Computed values

[PBEsol] Li2Cr2Si2O11 [P1], compare: mixture: PBEsol equilibrium volume = 14.13 A^3/atom, PBEsol formation energy = -2.246 eV atom⁻¹
[PBEsol] Ta5WTe2 [P4mm], compare: mixture: PBEsol equilibrium volume = 19.93 A^3/atom, PBEsol formation energy = -0.159 eV atom⁻¹
[PBEsol] LiTl2GaF6 [Fm-3m], compare: mixture: PBEsol equilibrium volume = 13.74 A^3/atom, PBEsol formation energy = -2.370 eV atom⁻¹
[PBEsol] sodium thorium chloride Na₃ThCl₇ [P6₃mc], compare: mixture: PBEsol equilibrium volume = 25.34 A^3/atom, PBEsol formation energy = -2.003 eV atom⁻¹
[PBEsol] cesium rubidium calcium fluoride Cs₂RbCaF₅ [Pmm2], compare: mixture: PBEsol equilibrium volume = 21.91 A^3/atom, PBEsol formation energy = -3.101 eV atom⁻¹
[PBEsol] KClO₄ (potassium perchlorate) [Pnma], compare: mixture: PBEsol equilibrium volume = 15.22 A^3/atom, PBEsol formation energy = -0.763 eV atom⁻¹ [observed: volume = 14.80 Å³/atom (120 K, diffraction), formation enthalpy = -433.46 kJ/mol (298 K)]
[PBEsol] rubidium molybdenum selenide Rb₂MoSe₄ [Pnma], compare: mixture: PBEsol equilibrium volume = 32.13 A^3/atom, PBEsol formation energy = -0.781 eV atom⁻¹
[PBEsol] lithium scandium zirconium oxide LiScZrO₄ [Pmc2₁], compare: mixture: PBEsol equilibrium volume = 11.77 A^3/atom, PBEsol formation energy = -3.221 eV atom⁻¹
[PBEsol] NaLuS₂ (sodium lutetium sulfide) [R-3m], compare: mixture: PBEsol equilibrium volume = 21.13 A^3/atom, PBEsol formation energy = -1.853 eV atom⁻¹ [observed: volume = 21.49 Å³/atom (293 K, diffraction)]
[PBEsol] HfPtCu [Cmcm], compare: elements: PBEsol equilibrium volume = 16.14 A^3/atom, PBEsol formation energy = -0.759 eV atom⁻¹
[PBEsol] magnesium nickel fluoride MgNiF₆ [R-3], compare: mixture: PBEsol equilibrium volume = 11.17 A^3/atom, PBEsol formation energy = -2.210 eV atom⁻¹
[PBEsol] BaF₂ (barium fluoride) [P4/nmm], compare: structure: PBEsol equilibrium volume = 17.65 A^3/atom, PBEsol formation energy = -3.838 eV atom⁻¹ [observed: BaF2 (Fm-3m): volume = 19.86 Å³/atom (diffraction); BaF2 (α): formation enthalpy = -1208.8 kJ/mol (single crystal, 298.15 K, solution calorimetry)]
[PBEsol] ordered Ta₀.₅Nb₀.₅SCl₃ [P-1], compare: mixture: PBEsol equilibrium volume = 26.92 A^3/atom, PBEsol formation energy = -1.232 eV atom⁻¹
[PBEsol] Li₃NbO₄ (lithium orthoniobate) [P2/c], compare: structure: PBEsol equilibrium volume = 9.22 A^3/atom, PBEsol formation energy = -2.476 eV atom⁻¹ [observed: Li3NbO4 (C2/m): volume = 9.48 Å³/atom (300 K, diffraction)]
[PBEsol] SnP (tin monophosphide) [P6₃/mmc], compare: mixture: PBEsol equilibrium volume = 26.22 A^3/atom, PBEsol formation energy = 0.072 eV atom⁻¹
[PBEsol] ZrSiSb [P4/nmm], compare: mixture: PBEsol equilibrium volume = 19.80 A^3/atom, PBEsol formation energy = -0.686 eV atom⁻¹
[PBEsol] Ta2CN2 [P-3m1], compare: mixture: PBEsol equilibrium volume = 13.02 A^3/atom, PBEsol formation energy = -0.687 eV atom⁻¹
[PBEsol] yttrium rhodium germanide YRhGe [Pnma], compare: elements: PBEsol equilibrium volume = 18.23 A^3/atom, PBEsol formation energy = -1.030 eV atom⁻¹
[PBEsol] LiMnPO4·6H2O [R3], compare: mixture: PBEsol equilibrium volume = 8.11 A^3/atom, PBEsol formation energy = -1.364 eV atom⁻¹, largest magnetic moment on any atom in GGA-PBEsol = 4.16 μ_B
[PBEsol] samarium gallium antimonide SmGaSb₂ [C222₁], compare: mixture (remark: 4f levels left out): PBEsol equilibrium volume = 25.25 A^3/atom, PBEsol formation energy = -0.676 eV atom⁻¹ [observed: volume = 25.77 Å³/atom (295 K, diffraction)]
[PBEsol] NiScAsO₆ [P312], compare: mixture: PBEsol equilibrium volume = 10.00 A^3/atom, PBEsol formation energy = -1.797 eV atom⁻¹
[PBEsol] LaNi₂SbO₆ [P6₃/m], compare: mixture: PBEsol equilibrium volume = 13.17 A^3/atom, PBEsol formation energy = -1.688 eV atom⁻¹, largest magnetic moment on any atom in GGA-PBEsol = 1.49 μ_B
[PBEsol] MgHg₂ intermetallic [I4/mmm], compare: mixture: PBEsol equilibrium volume = 21.11 A^3/atom, PBEsol formation energy = -0.215 eV atom⁻¹ [observed: volume = 21.60 Å³/atom (diffraction), formation enthalpy = -60.5 kJ/mol, or -0.209 eV/atom (298 K, Knudsen effusion mass spectrometry)]
[PBEsol] strontium nickel antimonide SrNi₅Sb₃ [Cmcm], compare: mixture: PBEsol equilibrium volume = 17.42 A^3/atom, PBEsol formation energy = -0.379 eV atom⁻¹